Simulation summary

We ran SevenNet-l3i5 (machine-learned potential) on LaPdZn (space group Pnma) (under uniaxial strain of +2% in the [001] direction) (remark: doubtful: it relaxed to a cell whose proportions differ from the given one's by over 8%) and found that its energy relative to the unstrained structure is 0.766 meV/atom and its longitudinal stress in uniaxial tension (+) or compression (−) is 0.567 GPa.

We ran SevenNet-l3i5 (machine-learned potential) on V6NiSn (space group Pm-3) (remark: without LO-TO splitting) and found that its highest-frequency Γ mode without LO–TO splitting is 231 cm-1.

Experimentally, C2H7NS (Cc) has a = 5.187, b = 9.311, c = 8.847 Å (193 K, X-ray diffraction, on the paper's own axes). When C2H7NS (space group Cc) (at a pressure of 3 GPa) is calculated with HSE06+D3, the cell length a is 5.016 Å, the mass density is 1.423 g/cm^3, the average nearest-neighbour interatomic distance is 1.139 Å, the shortest C–X distance (X in the first shell) is 1.089 Å, the maximum first-shell C–neighbour separation r_max is 1.092 Å and the volume change is -12.82 %.

When V2FePt9 (space group P4/mmm) is calculated with DFT (r2SCAN), the formation enthalpy is -0.5 eV atom⁻¹.

When TiPtSi2 (space group Pmmm) is calculated with AM05, the V/N is 14 Å³/atom.

When LiLu2NbO6 (space group P2_1/c) is calculated with hybrid DFT (HSE06) (remark: doubtful), the hole eff. mass (directional harmonic avg.) is 3.125 mₑ.

Experimentally, C22H19NOSe (P1) has a = 6.916, b = 7.839, c = 9.235 Å (single crystal, 100 K, single-crystal X-ray diffraction, on the paper's own axes). When C22H19NOSe (space group P1) (at a pressure of 1 GPa) is calculated with r²SCAN+D3(BJ), the cell length a is 6.752 Å, the lattice constant b is 7.616 Å, the lattice constant c is 8.924 Å, the mass density is 1.591 g/cm^3, the average nearest-neighbour interatomic distance is 1.138 Å and the shortest O–X distance (X in the first shell) is 1.225 Å.

When K6OSe2 (space group P-3m1) is calculated with MACE-MPA-0 (machine-learned potential) (remark: without LO-TO splitting), the highest-frequency Γ mode without LO–TO splitting is 277 cm-1.

We ran DFT-PBEsol on Mg2ZnSe2Te (space group I-4m2) and found that its G_Hill is 15.61 GPa, its E_Hill is 42.25 GPa, its elastic stiffness c11 is 76.29 GPa, its elastic stiffness c12 is 26.07 GPa and its elastic stiffness c13 is 41.31 GPa.

When AgBi (space group Cmcm) (in the unit cell of AgSn) is calculated with DFT (r2SCAN), the mean density of states in a window of roughly ±0.2 eV centred on E_F is 0.373 states/eV per atom and the ⟨v_F⟩ is 10.78 10⁵ m/s.

When TiMnRu2 (space group P4/mmm) is calculated with MACE-MPA-0 (machine-learned potential), the bulk modulus B_0 is 236 GPa.

We ran DFT (r2SCAN) on NiTi (space group P-3) (-2% (0001) biaxial strain) and found that its ε_⊥ (normal to the (0001) plane) is 2.806 %.

We ran DFT (r2SCAN) on Bi2Ge2S7 (space group C2/m) and found that its avg. 1NN shell distance (S site) is 2.219 Å.

We ran GW (G0W0@HSE06) on BaPbAl4Se4Te4 (space group C222) (in the unit cell of BaCaAl4Se4Te4) and found that its strong-absorption edge at α = 10 × 10⁴ cm⁻¹ is 3.403 eV, its R(589 nm) is 21.73 %, its refractive index at a wavelength of 589 nm is 2.747, its extinction coefficient k at 589 nm is 0.000, its refractive index at a wavelength of 193 nm is 2.176 and its extinction coefficient k at 193 nm is 2.069.

We ran DFT (r2SCAN) on CaFePtSi2 (space group I-4m2) and found that its formation enthalpy is -0.7 eV atom⁻¹.

When FePdS2 (space group P-6m2) (in the unit cell of VPdS2) is calculated with hybrid DFT (HSE06), the bulk modulus B_0 is 98 GPa.